With r2SCAN+SOC, we obtain for tetragonal Au₅Sn₂ [P4/mmm] an average volume per atom of 20.2 Å3/atom.
Calculations on monoclinic Na₂BiInS₄ [P2/m] with DFT (r2SCAN) yield a lowest Γ-point phonon frequency excluding acoustic modes (imaginary reported as negative) of 63.73 cm^-1.
Calculations on trigonal Mg₂GeO₄ [P3̄m1] with DFT (r2SCAN) yield a CBM effective mass of 0.40 m_e.
With BEEF-vdW, we obtain for monoclinic BiSbSTe₂ [C2/m] an average volume per atom of 33.7 Å3/atom.
Calculations on Ga2AsSb [Cm] with mBEEF yield a calculated band gap E_g of 0.26 eV. As measured, GaAs0.5Sb0.5 (alloy, F-43m) has a band gap of 0.81 eV.
With BEEF-vdW, we obtain for trigonal ordered HfSSe₀.₅Te₀.₅ [P3m1] an average volume per atom of 27.0 Å3/atom.
With WC, we obtain for cubic MoCo₃ [Pm3̄m] a density of electronic states g(E) within roughly 0.4 eV on either side of the Fermi level of 0.992 states/eV per atom, a spin polarization near E_F of -0.58 % and a highest spin moment of any atom of 0.136 μ_B.
Calculations on orthorhombic Zr₂TiPd₃Zn₆ [Imm2] with AM05 (remark: doubtful: it includes the strain energy of another functional's geometry) yield a formation enthalpy of -0.45 eV atom⁻¹.
Calculations on rhombohedral ordered In₀.₄Ga₀.₆P₀.₆As₀.₄ [R3m] (+0.5% (112̄0) biaxial strain) with HSE03 yield an average volume per atom of 23.8 Å3/atom.
Calculations on 2H-NbS₂ (+2% uniaxial deformation along [112̄0]) with r2SCAN+D3(BJ) yield an average volume per atom of 19.4 Å3/atom.
Calculations on tetragonal HfSnS₄ [I4̄] with r2SCAN+rVV10 yield an orientationally averaged effective hole mass (harmonic average) of 1.206 m_e.
With r2SCAN+SOC, we obtain for hexagonal HfCuSn [P6₃mc] a formation enthalpy of -0.29 eV atom⁻¹.
Calculations on rhombohedral ordered MoS₀.₅Se₀.₅Te [R3m] (-1.2% (0001) biaxial strain) with r2SCAN+rVV10 yield an average volume per atom of 21.8 Å3/atom.
With PET-OMAD-S (machine-learned potential), we obtain for GeSiO4 [P2/c] a modulus of rigidity (Hill average) of 168.2 GPa, a Young's modulus E in the Hill approximation of 417.0 GPa, a ν_H of 0.239, an isotropic aggregate V_P of 9.537 km s⁻¹, a polycrystalline transverse sound velocity of 5.583 km s⁻¹ and a Debye temperature from elastic wave velocities of 905.0 K.
Calculations on tetragonal Rb₂SO₂F₄ [I4/mmm] with r2SCAN+D3(BJ) yield a formation enthalpy of -2.13 eV atom⁻¹.
With MS-B86bl, we obtain for cubic VOs [Pm3̄m] a density of electronic states g(E) within roughly 0.2 eV on either side of the Fermi level of 1.314 states/eV per atom and a mean carrier speed at the Fermi energy of 3.772 10⁵ m/s.
With SevenNet-0 (machine-learned potential), we obtain for tetragonal TbSH [P4/nmm] a formation enthalpy of -1.53 eV atom⁻¹.
With PET-MAD-S 1.6 (machine-learned potential), we obtain for orthorhombic TiTaWAl [Pmmm] a bulk modulus of 173 GPa.
Calculations on SrCaZnAs2 [Cmc21] (+1.6% biaxial strain in the (100) plane) with OFR2 yield a calculated band gap E_g of 0.81 eV.
Calculations on orthorhombic NiAu₂CuSn₂ [Immm] (+0.75% uniaxial deformation along [001]) with DFT (r2SCAN) yield an average volume per atom of 17.6 Å3/atom.
With DFT (LDA), we obtain for rutile-type RuO₂ (+2% (110) biaxial strain) an average volume per atom of 10.4 Å3/atom. Experimentally, unstrained RuO2 (P42/mnm) has a volume of 10.45 Å³/atom (diffraction).
With DFT (r2SCAN), we obtain for cubic ZnTe [F4̄3m] ([110], [001] shear strain component = +4.5%) a static dielectric constant ε_0 of 10.6. In the lab, unstrained ZnTe (zincblende, F-43m) shows a static permittivity of 10.4.
With DFT (r2SCAN), we obtain for BeCdGe2As4 [I-4] (-1% uniaxial strain along [001]) an average volume per atom of 22.4 Å3/atom.
Calculations on trigonal Al₂BP₂As [P3m1] (-1.5% (101̄0) biaxial strain) with DFT (r2SCAN) (remark: without LO-TO splitting) yield a maximum zone-center phonon frequency (no LO-TO splitting) of 719 cm^-1.